First-principles data

[vdW-DF-cx] trigonal NbS2 (P-3m1, no. 164): calculated bandgap = 0.00 eV; vs expt.: NbS2 (P63/mmc): band gap 0 eV (a metal, no gap)